First-principles data

We ran DFT (r2SCAN) on a (1 0 0)-oriented CoAu2Zn5 surface in I4/mmm (film 3.9 angstroms in thickness) and found that its work function is 4.47 eV.

When Rh5Co8Ni3 in P3m1 is calculated with SevenNet-l3i5 (machine-learned potential), the shear modulus (Hill average) is 69.95 GPa, the Young's modulus (Hill average) is 189.9 GPa, the elastic constant C11 is 336.3 GPa, the elastic constant C12 is 200.8 GPa, the elastic constant C13 is 147.9 GPa and the elastic constant C33 is 334.8 GPa.

When a (0 1 0)-oriented La2WN4 surface in Fddd (film 13.3 angstroms in thickness) is calculated with MACE-MPA-0+D3(BJ) (machine-learned potential), the surface energy is 1.40 J/m².

When an iodine atom occupying a sulfur lattice site in Ag2CuSbS4 in I-42m (1 out of 16) is calculated with DFT (r2SCAN), the density of states within about 0.4 eV of the Fermi level is 0.307 states/eV per atom.

When a (1 1 0)-oriented Al surface in I4/mmm (film 4.0 angstroms in thickness) is calculated with DFT (r2SCAN), the work function is 4.52 eV. As measured, Al (fcc, Fm-3m) has a work function of 4.28 eV ((110) face).

When a sheet of HfZrSnSe6 in R3 (2 layers) is calculated with r2SCAN+D3(BJ), the electron affinity is 5.70 eV.

When a (1 0 0)-oriented Ruddlesden-Popper Ba2ZrO4 surface in I4/mmm (film 6.3 angstroms in thickness) is calculated with hybrid DFT (HSE06), the surface energy is 0.96 J/m².

When RbMgAgTe2 in I-4m2 is calculated with hybrid DFT (HSE06), the calculated band gap is 2.30 eV.

When Mg2Y2AgAu3 in I4mm is calculated with r2SCAN+SOC, the energy of formation is -0.66 eV per atom.

We ran r2SCAN+SOC on a (10-10)-oriented LaYP2 surface in R-3m (film 10.6 angstroms in thickness) and found that its electron affinity is 3.23 eV.

When a (10-10)-oriented ScIrSn surface in P-62m (film 19.5 angstroms in thickness) is calculated with r2SCAN+D3(BJ), the density of states within about 0.2 eV of the Fermi level is 0.515 states/eV per atom.

When Fe substituting for Co in Ta2CrCo3 in R-3m (1 in 12) is calculated with HISS, the density of states within about 0.4 eV of the Fermi level is 0.454 states/eV per atom.

We ran DFT (r2SCAN) on a neutral barium-site vacancy in Ba2YAg3Bi4 in P-4m2 (supercell of 30 atoms) and found that its mean outward shift of the defect site's first shell of neighbours is -0.009 Å and its largest shift of a host atom is 0.104 Å.

We ran DFT (r2SCAN) on a (0 1 0)-oriented Y3RhNi surface in P21/m (film 7.9 angstroms in thickness) and found that its surface energy is 1.22 J/m².

When a (0 1 0)-oriented LaY5Bi6 surface in C2/m (film 20.0 angstroms in thickness) is calculated with hybrid DFT (HSE06), the calculated band gap is 0.00 eV.

When ordered Ge0.375Sn0.375Si0.25 in Cm is calculated with rSCAN (remark: doubtful: it includes the strain energy of another functional's geometry), the energy of formation is 0.07 eV per atom.

We ran PET-MAD-S 1.6+D3(BJ) (machine-learned potential) on a sheet of Al3B5N5P3 in Cm (1 layer) and found that its cleavage energy is 0.33 J/m².

When PtPdF5 in C2/c is calculated with r2SCAN+rVV10 (remark: doubtful: a missing or small moment may come from starting with too little spin, or none), the density of states within about 0.4 eV of the Fermi level is 0.407 states/eV per atom.

We ran DFT-PBEsol on the neutral oxygen self-interstitial in Cs2U2O7 in C2/m (supercell of 33 atoms) and found that its largest shift of a host atom is 0.561 Å.

When a (1 1 0)-oriented Heusler TiCu2Al surface (film 8.4 angstroms in thickness) is calculated with HISS, the density of states within about 0.2 eV of the Fermi level is 0.435 states/eV per atom.

We ran hybrid DFT (HSE06) on a neutral helium interstitial defect in Ca6Sn2O in P-3m1 (supercell of 27 atoms) and found that its calculated widest gap near the Fermi level is 0.253 eV and its calculated gap between filled and empty levels is 0.253 eV.

We ran DFT (r2SCAN) on the (10-11) surface of CoSb2O6 in P-31m (9.4 Å film) (remark: not the ground state; doubtful) and found that its calculated band gap is 0.83 eV. Experimentally, bulk CoSb2O6 (P42/mnm) has an optical gap of 1.82 eV (powder, UV-visible spectroscopy).

When a neutral Zn vacancy (site 3 of 3) in Y2AgZn4Al3 in P-4m2 (30-atom cell, from the pure elements) is calculated with DFT-PBEsol (remark: doubtful), the defect formation energy is 0.93 eV.

When a neutral zirconium-site vacancy in Zr2MoB6 in P6/mmm (supercell of 27 atoms) is calculated with DFT-PBEsol, the density of states within about 0.4 eV of the Fermi level is 0.308 states/eV per atom.